Simulation summary

Formula  Symmetry  System  Theory  Remark  Result  experimental value
Sc₂AlN₃  C2/m  C2/m order with 44% unlike pairs  DFT (PBE)  doubtful: it includes the strain energy of another functional's geometry  formation energy -1.59 eV/atom  -
CoFe  Pm-3m  -  DFT-LDA  -  density of states within about 0.2 eV of the Fermi level 0.865 states/eV per atom; mean Fermi velocity 3.312 10⁵ m/s; spin polarisation near the Fermi level -63.67 %; largest spin moment on one atom 2.587 μB  ordered moment 3 μB (CuZn type, for Fe, ordered state)
BiSb₃Se₂Te₄  -  2D slab, -0.8% uniaxial strain in its plane, at right angles to a shortest lattice vector  HSE06 hybrid DFT  -  calculated smallest direct gap 1.310 eV  -
rutile GeO₂  P4₂/mnm  -  DFT (PBEsol)  -  density 6.164 g/cm³; mean distance to the nearest neighbour 1.883 Å; lattice constant a 4.422 Å; lattice constant c 2.883 Å; shortest distance from Ge to another atom 1.883 Å  density 6.279 g/cm³ (rutile structure, 298 K), a = 4.395, c = 2.859 Å (rutile)
GaAlO₃  R3̄  -  DFT (PBEsol)  -  calculated smallest direct gap 3.826 eV  GaAlO3 (alloy, R-3c): band gap 6.45 eV (film, XPS energy-loss onset)
SrRuO₃  Imma  +3% biaxial strain in the (001) plane  DFT (PBE)  -  density of states within about 0.2 eV of the Fermi level 0.419 states/eV per atom; spin polarisation near the Fermi level -43.51 %; largest spin moment on one atom 1.253 μB  SrRuO3 (Pnma): ordered moment 1.4 μB (for Ru, at a low temperature, by neutron diffraction, on a powder)
orthorhombic KNbO₃  -  -  PW91  doubtful: it includes the strain energy of another functional's geometry  energy relative to the Pm-3m structure -9.21 meV/atom  -
Al₂SeS  -  2D slab, +6% biaxial strain in its plane  r²SCAN+D4  -  electron effective mass 0.41 m_e  -